LDA predicts that NaNbO3 (R3c) has a volume of 11.5 Å³/atom. As measured, it has a volume of 11.93 Å³/atom (84 K, diffraction).
PBEsol predicts that hexagonal Al1 C2 In1 Ti4 (P-6m2) (ε_biax = -3% in the (0001) plane) has a volume of 13.5 Å³/atom.
PBE gives LaIr2Si2 (P4/nmm) (+1% uniaxial strain along [001]) a volume of 17.9 Å³/atom. Experimentally, unstrained LaIr2Si2 (I4/mmm) has a volume of 17.18 Å³/atom (diffraction).
PBEsol predicts that NaCdSb (P4/nmm) has a volume of 26.8 Å³/atom.
r2SCAN+D3(BJ) gives tetragonal Au5 Br4 H1 (I4/mmm) (remark: without LO-TO splitting) a highest Γ-point phonon frequency of 170 cm^-1.
PBEsol gives hexagonal Ge1 Pt2 (P6_3/mmc) (pressurized to 6 GPa) a N(E) within ~0.2 eV of E_F of 0.671 states/eV per atom.
HSE06 gives a two-dimensional (2D) nanosheet of I2 Nb1 S1 a calculated VBM–CBM gap of 1.29 eV.
PBEsol gives monoclinic C1 Si4 (Cm) (ε_biax = +0.5% in the (0001) plane) a N(E) within ~0.2 eV of E_F of 0.136 states/eV per atom, an E_strain of 0.317 meV atom⁻¹ and a mean in-plane stress σ_∥ (positive = tensile) of 0.860 GPa.